Q: What does DFT (r2SCAN) give for KLi₂AsBr₆(112̄0) surface in R3̄ (6.7 Å film)?
A: The E_vac − E_CBM is 3.97 eV.

Q: What does vdW-DF give for a neutral Pt-on-Ag antisite (next to 5 Ag and 7 Pt) in Pt7Ag5 in Pmm2 (36-atom cell, Pt-rich) (remark: doubtful: it includes the strain energy of another functional's geometry)?
A: The defect formation enthalpy ΔHf is 0.10 eV.

Task: estimate the r²SCAN+SOC result for intermetallic Ta₄PdIr₁₁ in Ama2 (far pair) (remark: doubtful: it includes the strain energy of another functional's geometry).
Answer: energy of the pair relative to the two isolated defects 0.013 eV

Q: What does DFT (r2SCAN) give for intermetallic Ru₃Ni(112̄0) surface in P6̄m2 (4.0 Å film)?
A: The mean NN distance is 2.404 angstrom, the separation of the film's two opposite outermost atomic planes is 2.472 angstrom and the shortest interatomic contact is 2.289 angstrom.

Task: estimate the hybrid DFT (HSE06) result for Cs₆AgAu₃I₂ (cesium silver gold iodide) in C2.
Answer: atomic volume 56.1 A^3/atom

Task: estimate the PBEsol+DMFT result for LaNi₂GeSb(110) surface in P4/nmm (4.3 Å film).
Answer: highest long-lived on-site d-electron moment in the paramagnetic (PM) phase 0.106 μB, largest instantaneous d-shell magnetic moment 1.006 μB and mass enhancement m*/m 1.276

Q: What does hybrid DFT (HSE06) give for intermetallic V₅Ni in C2/m?
A: The DOS within ~0.4 eV of EF is 0.748 states/eV per atom.

Task: estimate the SevenNet-0 (machine-learned potential) result for Hf3ZrN3 in R3m.
Answer: bulk elastic modulus 189 GPa

Task: estimate the r²SCAN+SOC result for a Pt-for-Pd substitution (PtPd) in intermetallic ScPd₂Zn₃ in P6/mmm (8.33% Pt).
Answer: DOS within ~0.4 eV of EF 0.512 states/eV per atom

Q: What does r²SCAN+SOC give for YPt₂GaGe (yttrium platinum gallium germanide) in P4/nmm?
A: The computed energy gap is 0.00 eV.

Task: estimate the hybrid DFT (HSE06) result for an Ag-for-Cd substitution (AgCd) (site 2 of 3) in Cd₃Zn₄Te₇ (cadmium zinc telluride) in R3m (1 in 9) (remark: doubtful).
Answer: computed widest DOS gap near the Fermi level EF 1.435 eV, net spin magnetic moment per cell 0.000 μB and maximum spin magnetic moment on a single atom 0.000 μB

Task: estimate the MS-PBEl result for intermetallic TiCoAl(010) surface in Cmcm (10.4 Å film).
Answer: E_vac − EF 4.24 eV

Task: estimate the DFT (PBEsol) result for the (110) surface plane of Cs₂CrF₆ (cesium chromium fluoride) in Fm3̄m (9.4 Å film).
Answer: maximum spin magnetic moment on a single atom 1.818 μB

Q: What does rev-vdW-DF2 give for intermetallic Pd₄AuSn(100) surface in C2/m (4.2 Å film)?
A: The E_vac − EF is 4.87 eV.

Q: What does PET-MAD-S 1.6 (machine-learned potential) give for ZrMoN₂ (zirconium molybdenum nitride) in Pnma?
A: The G_Hill is 158.7 GPa, the Young's modulus (Voigt–Reuss–Hill average) is 395.2 GPa, the VRH Poisson's ratio is 0.246, the polycrystalline longitudinal elastic wave velocity vl is 7.621 km s⁻¹, the transverse elastic wave velocity in the polycrystal is 4.426 km s⁻¹ and the θD^el is 656.8 K.

Q: What does hybrid DFT (HSE06) give for a (001) slab of intermetallic Sc₃Ir₂Ga₄ (about 14 Å thick (on the ordered crystal's own axes), with Al for the outermost Ga)?
A: The E_vac − EF is 4.30 eV.

Task: estimate the PET-MAD-S 1.6 (machine-learned potential) result for HfTaNb in I4mm.
Answer: C44 44.43 GPa, VRH Poisson's ratio 0.363, polycrystalline longitudinal elastic wave velocity vl 3.600 km s⁻¹, transverse elastic wave velocity in the polycrystal 1.668 km s⁻¹ and θD^el 207.7 K
In the lab, HfTaNb (alloy, Im-3m) shows a Debye temperature of 189 K (calorimetric, relaxation calorimetry).

Q: What does DFT (PBEsol) give for TaRuNiSi₃ (tantalum ruthenium nickel silicide) in Cm?
A: The DOS within ~0.4 eV of EF is 0.389 states/eV per atom.

Q: What does rev-vdW-DF2 give for ScAl₂Si₂ (scandium aluminum silicide) in P3̄m1?
A: The DOS within ~0.2 eV of EF is 0.372 states/eV per atom.

Q: What does DFT-LDA give for an Ir-for-Co substitution (IrCo) in intermetallic ScRu₂CoGa₄ in R3̄m (1 in 4)?
A: The DOS within ~0.4 eV of EF is 0.428 states/eV per atom.

Q: What does GAM give for a Bi-for-Sn substitution (BiSn) in CuAlSnSe₄ (copper aluminum tin selenide) in I4̄ (1 in 5)?
A: The computed widest DOS gap near the Fermi level EF is 0.680 eV and the computed HOMO-LUMO gap is 0.000 eV.
In the lab, undoped CuAlSnSe4 (tetragonal) shows a band gap of 1.9 eV.

Q: What does DFT (PBEsol) give for a S-for-I substitution (SI) (site 1 of 2) in a sheet of ZrI₂ (zirconium iodide) (1 in 24)?
A: The substitutional energy is -0.48 eV.

Q: What does DFT (PBEsol) give for a Te-for-Ag substitution (TeAg) in orthorhombic AgCNS (1 in 8)?
A: The net spin magnetic moment per cell is 1 μB and the maximum spin magnetic moment on a single atom is 0.161 μB.

Task: estimate the vdW-DF2 result for the (100) surface of RuIn3 in P42/mnm (17.5 Å film).
Answer: E_vac − EF 3.98 eV